Computed values

As (Cmce) by PBE+D3(BJ) => atomic volume 22 Å3/atom [experimental value: volume 22.13 Å³/atom (diffraction)]
NiMnSeTe (P3m1) by DFT-PBE => atomic volume 19 Å3/atom